Calculated properties

SrLaNi2N2 [P-4m2] was studied in PET-OMat-S (machine-learned potential), where its bulk modulus B equals 101 GPa.
Within AM05, Au2Nb2Sr [I4/mmm, No. 139] is found to have a DOS within ~0.2 eV of E_F of 1.001 states/eV per atom.
Within r²SCAN, Si4C3Ge [P-43m, No. 215] (at 4 GPa) is found to have a DOS within ~0.2 eV of E_F of 0.120 states/eV per atom.
Hg4SnSe4Te [R3m, No. 160] was studied in r2SCAN+rVV10, where its lowest optical-branch frequency at the BZ center (negative for an imaginary mode) equals 16.55 cm⁻¹.
Within SevenNet-l3i5 (machine-learned potential), GaAg2Ti [P6_3/mmc, No. 194] is found to have an elastic stiffness coefficient c44 of 18.79 GPa, a polycrystalline Poisson's ratio ν (Hill average) of 0.434, a polycrystalline longitudinal sound velocity of 3.923 km s⁻¹, a shear sound speed (polycrystalline) of 1.337 km s⁻¹ and a Debye temperature from elastic constants of 174.1 K.
Within PET-OMAD-S (machine-learned potential), SiGe7 [P-4m2] (-2% uniaxial strain along [110]) is found to have an average volume per atom of 22 Å³/atom.
Within PET-OMAD-S (machine-learned potential), CuAu-type IrNb (-1.5% uniaxial strain along [100]) is found to have a lowest optical-branch frequency at the BZ center (negative for an imaginary mode) of 149.3 cm⁻¹.
RbCdYBr5Cl [P1] (+1% uniaxial strain along [001]) was studied in r²SCAN, where its lattice parameter along the a axis equals 7.097 angstrom, its b lattice parameter equals 7.128 angstrom, its c equals 7.584 angstrom, its density equals 3.573 g/cm^3, its nearest-neighbor distance averaged over all atoms equals 2.793 angstrom and its shortest bond length from Y to its first coordination sphere equals 2.631 angstrom.
Pb2SnS3 [Immm] (+1% biaxial strain in the (010) plane) was studied in BLYP, where its strain energy equals 1.935 meV per atom and its average in-plane stress (tensile positive) equals 1.105 GPa.
SrRuO3 [I4/mcm] (+1% uniaxial strain along [001]) was studied in MACE-MPA-0 (machine-learned potential), where its average volume per atom equals 13 Å³/atom. In experiments on unstrained SrRuO3 (Pnma), the volume is 12.08 Å³/atom (diffraction).
Within r²SCAN, InPd2 [R3m, No. 160] is found to have an intrinsic resistivity at 300 K of 10 μΩ-cm.
V2WTaS8 [Pmm2, No. 25] was studied in rVV10, where its calculated band gap equals 0.0 eV.
Within PET-OMat-S (machine-learned potential), AlGa4InNAs5 [Cm, No. 8] is found to have an average volume per atom of 22 Å³/atom.
Within LDA, ordered Sn0.875Si0.125 [I-42m, No. 121] is found to have a formation energy per atom of 0.1 eV atom⁻¹.
Within r²SCAN, Mg2S3O [P2_1, No. 4] is found to have a lattice parameter along the a axis of 5.844 angstrom, a b lattice parameter of 5.753 angstrom, a c of 5.859 angstrom, a density of 2.711 g/cm^3, a nearest-neighbor distance averaged over all atoms of 2.004 angstrom and a lattice angle β of the conventional cell of 90.30 °.
CCl4 [I-42m] was studied in vdW-DF-cx, where its calculated smallest direct gap equals 4.305 eV.
Within PET-OMAD-S (machine-learned potential), ordered Mg0.5Cd0.5Se [Pmn2_1, No. 31] is found to have an average volume per atom of 25 Å³/atom.
PtRh2Nb3 [P4/mmm, No. 123] was studied in r²SCAN, where its DOS within ~0.2 eV of E_F equals 0.810 states/eV per atom, its ħω_p (directional average) equals 6.721 eV, its Drude plasma frequency for light polarized in the basal plane equals 6.958 eV, its ⟨ρλ⟩ (orientational average) equals 6.634 10⁻¹⁶ Ω m², its resistivity–mean free path product in the basal plane equals 6.233 10⁻¹⁶ Ω m² and its ρ_0λ along c equals 7.615 10⁻¹⁶ Ω m².
Within PBEsol, ZnHg2CdTe4 [P-4m2, No. 115] (-2% biaxial strain in the (110) plane) is found to have an average volume per atom of 32 Å³/atom.
PtNi3N [Pm-3m, No. 221] was studied in TPSS, where its average volume per atom equals 11 Å³/atom.
AlB2N2P [I-4m2, No. 119] was studied in r²SCAN, where its bulk modulus B equals 221 GPa.
ZrSn2F8 [C2/m, No. 12] (+2.4% biaxial strain in the (001) plane, other dimensions held) was studied in HSE06, where its calculated band gap equals 5.2 eV.
Within LDA, ZnO [F-43m, No. 216] (+2.4% uniaxial strain along [001]) is found to have a strain energy of 1.078 meV per atom and a longitudinal stress in uniaxial tension (+) or compression (−) of 1.496 GPa.
ordered Sn2.5Ge0.5C2 [Cm, No. 8] was studied in SG4 (remark: doubtful: it includes the strain energy of another functional's geometry), where its formation energy per atom equals 0.7 eV atom⁻¹.
Within PET-MAD-S 1.6 (machine-learned potential), NaK2Cl3 [I4/mmm] is found to have a formation energy per atom of -2.2 eV atom⁻¹.
Within PET-OMAD-S (machine-learned potential), InTa3 [Pm-3n, No. 223] is found to have a modulus of rigidity (Hill average) of 35.75 GPa, a Young's modulus (Voigt–Reuss–Hill average) of 100.4 GPa, an elastic stiffness coefficient c11 of 300.2 GPa, an elastic stiffness coefficient c12 of 110.2 GPa, an elastic stiffness coefficient c44 of 15.96 GPa and a polycrystalline Poisson's ratio ν (Hill average) of 0.404.
pyrochlore-type Sc2Si2O7 (-3% biaxial strain in the (111) plane) was studied in r²SCAN, where its mean high-frequency relative permittivity equals 4.082, its mean long-wavelength refractive index equals 2.020 and its signed birefringence (n_ε − n_ω) equals 0.005. In the lab, unstrained Sc2Si2O7 (C2/m) shows a refractive index of 1.754 (at 589 nm, least principal value).
Within r²SCAN, TiZr2Si6 [C222, No. 21] is found to have a DOS within ~0.2 eV of E_F of 0.406 states/eV per atom.
Within MS2, AgPdYMg [F-43m, No. 216] is found to have a calculated band gap of 0.0 eV.
karelianite (V2O3) (-2% biaxial strain in the (11-20) plane) was studied in HSE06 (remark: doubtful: it relaxed to a cell whose proportions differ from the given one's by over 8%), where its calculated band gap equals 1.1 eV. Experimentally, unstrained V2O3 (phase not stated) has a band gap of 0.66 eV (70 K).
Within vdW-DF-cx, InCu2Ta2 [I4/mmm, No. 139] is found to have a calculated band gap of 0.0 eV.
Within r2SCAN+D3(BJ)-ATM, YNbO4 [C2/m] is found to have a mean high-frequency relative permittivity of 3.978 and a mean long-wavelength refractive index of 1.994.